First-principles data

PBE+SOC run on Pd3PtGe4 (space group Pm), ε_biax = -3% in the (001) plane finished: computed electronic band gap = 0.00 eV
PET-OMAD-S (machine-learned potential) run on VCa3N3 (space group Cmcm) finished: mean atomic volume = 15.5 Å^3/atom [experimental value: volume = 16.02 Å³/atom (diffraction)]
HSE06@PBE run on InAlO3 (space group R32), +1% biaxial strain in the (10-10) plane finished: computed electronic band gap = 4.14 eV
spline MEAM (force field) run on W (space group Im-3m), ε_biax = -2% in the (001) plane finished: E(ε) − E(0) = 24.27 meV/atom, average in-plane stress (tensile positive) = -12.30 GPa
revPBE run on Cs2Mg3N2S (space group P6/mmm) (remark: doubtful: it includes the strain energy of another functional's geometry) finished: heat of formation = -0.30 eV per atom
rigid-ion Morse (force field) run on ordered Mg0.375Zn0.625O (space group P3m1), P3m1 configuration, 12% heteroatomic pairs finished: mean atomic volume = 11.8 Å^3/atom
PET-OMat-S+D3(BJ) (machine-learned potential) run on YSc5N6 (space group P4/mmm) (remark: without LO-TO splitting) finished: maximum zone-center phonon frequency (no LO-TO splitting) = 636 cm-1
SCAN run on AuScGe (space group P4222) (remark: doubtful: it includes the strain energy of another functional's geometry) finished: configurational energy (F-43m ordering taken as zero) = 468.5 meV/atom
MS2 run on HfTa2ZrSi4 (space group Pmm2), +2% biaxial strain in the (001) plane finished: density of states within about 0.2 eV of the Fermi energy = 0.411 states/eV per atom
BLYP run on ZnMg2O3 (space group P-3m1), uniaxial strain ∥ [0001]: -3.6% finished: mean atomic volume = 9.9 Å^3/atom
PET-OMat-S (machine-learned potential) run on B33 ZrNi (space group Cmcm) finished: mean atomic volume = 16.7 Å^3/atom [experimental value: volume = 16.65 Å³/atom (diffraction)]
PBE run on Zr2NbO6 (space group Immm), ε_biax = -0.8% in the (001) plane finished: density of states within about 0.2 eV of the Fermi energy = 0.638 states/eV per atom, E(ε) − E(0) = 1.701 meV/atom, average in-plane stress (tensile positive) = -3.069 GPa
PBE run on RuNiSnSi (space group Pmn21), +1.6% biaxial strain in the (100) plane finished: mean atomic volume = 16.1 Å^3/atom
r2SCAN+rVV10 run on ordered WS0.5Se1.5 (space group P-6m2) (remark: doubtful: it includes the strain energy of another functional's geometry) finished: configurational energy (P3m1 ordering taken as zero) = 0.744 meV/atom
PBE run on AlNiTiCo (space group Pmmm), lattice fixed to that of CoPtNiAl finished: density of states within about 0.2 eV of the Fermi energy = 0.887 states/eV per atom, average vF = 2.952 10⁵ m/s, maximum spin magnetic moment on a single atom = 0.000 μB
r2SCAN run on Zr2CN (space group R-3m), +2% biaxial strain in the (0001) plane finished: unit-cell parameter a = 3.354 Å, lattice parameter c = 15.95 Å, mass per unit volume = 6.684 g/cm^3, average nearest-neighbor distance = 2.345 Å, shortest Zr–neighbor distance in the first coordination shell = 2.341 Å, longest Zr–neighbour distance in the first coordination sphere = 2.356 Å
r2SCAN+rVV10 run on ordered Sn0.5Ge0.5Se (space group P4mm) finished: heat of formation = -0.14 eV per atom
vdW-DF run on ordered CdS0.5Se0.5 (space group R-3m) finished: softest optical mode frequency at q = 0 (negative if unstable) = -56.80 cm-1
PBEsol run on beta-Sn, uniaxial strain ∥ [110]: -1.6% finished: softest optical mode frequency at q = 0 (negative if unstable) = 49.56 cm-1
SevenNet-0 (machine-learned potential) run on ordered Ge0.25Si0.75 (space group Pmn21) finished: softest optical mode frequency at q = 0 (negative if unstable) = 98.02 cm-1
PBEsol run on Mo5B2Si T2 phase, at a pressure of 5 GPa finished: unit-cell parameter a = 5.967 Å, lattice parameter c = 10.95 Å, mass per unit volume = 9.021 g/cm^3, average nearest-neighbor distance = 2.279 Å, shortest B–neighbor distance in the first coordination shell = 2.054 Å, longest B–neighbour distance in the first coordination sphere = 2.371 Å [experimental value: Mo5B2Si (Cr5B3 type (D8l), I4/mcm) at ambient pressure: a = 6.01, c = 11.03 Å; Mo5B2Si (T2, tetragonal D8, I4/mcm) at ambient pressure: density = 8.8 g/cm³]
PBEsol run on ordered Ga0.25Al0.75N (space group Pm), ε_biax = -2% in the (010) plane finished: hole eff. mass (directional harmonic avg.) = 0.656 m_0, E(ε) − E(0) = 10.44 meV/atom, average in-plane stress (tensile positive) = -7.814 GPa
PET-OMat-S (machine-learned potential) run on ZnY (space group Pm-3m), lattice fixed to that of YCu finished: Hill shear modulus = 38.38 GPa, isotropic Young's modulus in the Voigt–Reuss–Hill (VRH) scheme = 99.40 GPa, elastic stiffness constant C11 = 114.4 GPa, elastic stiffness constant C12 = 64.14 GPa, elastic stiffness constant C44 = 51.00 GPa, polycrystalline Poisson's ratio ν (Hill average) = 0.295 [experimental value: unstrained ZnY (Pm-3m): C11 = 99.7 GPa (single crystal, single-crystal measurement), C12 = 46.5 GPa (single crystal, single-crystal measurement), C44 = 47.3 GPa (single crystal, single-crystal measurement)]
LDA run on NiCoRu2Si8 (space group C2/m), ε_biax = +2% in the (001) plane finished: density of states within about 0.4 eV of the Fermi energy = 0.249 states/eV per atom
GW (G₀W₀@PBE) run on ordered ZnS0.5Se0.5 (space group P-4m2) finished: computed electronic band gap = 2.66 eV
PET-OMat-S (machine-learned potential) run on rutile-type RuO2 (remark: without LO-TO splitting) finished: maximum zone-center phonon frequency (no LO-TO splitting) = 668 cm-1 [experimental value: highest zone-centre phonon = 716 cm⁻¹ (rutile, single crystal, B2g, highest of Raman-active modes only, Raman scattering)]
vdW-DF-cx run on CrTaTe4 (space group P2/m), spins alternating (010) planes finished: density of states within about 0.4 eV of the Fermi energy = 0.405 states/eV per atom, maximum spin magnetic moment on a single atom = 2.687 μB
PBE run on LuYO3 (space group P3m1), P3m1 configuration, 17% heteroatomic pairs finished: E_rel (reference: P3m1 ordering, 33% unlike pairs) = 0.234 meV/atom
TPSS run on Al2Ru (space group I4/mmm), at a pressure of 15 GPa finished: softest optical mode frequency at q = 0 (negative if unstable) = 297.9 cm-1
RPBE run on fcc Pt finished: elastic stiffness constant C44 = 65.36 GPa, polycrystalline Poisson's ratio ν (Hill average) = 0.391, aggregate compressional wave velocity VP = 3.869 km/s, transverse sound velocity vt of the polycrystalline aggregate = 1.640 km/s, θD^el = 219.2 K [experimental value: C44 = 76.5 GPa (fcc), Poisson's ratio = 0.39 (fcc, 293 K), longitudinal speed of sound = 3.96 km/s (polycrystal, 293 K), transverse speed of sound = 1.67 km/s (polycrystal, 293 K), Debye temperature = 230 K (fcc)]
PBEsol run on TaNbS5 (space group I4mm) finished: mean atomic volume = 33.6 Å^3/atom
LDA run on NbTaY2O8 (space group C2) finished: computed electronic band gap = 3.62 eV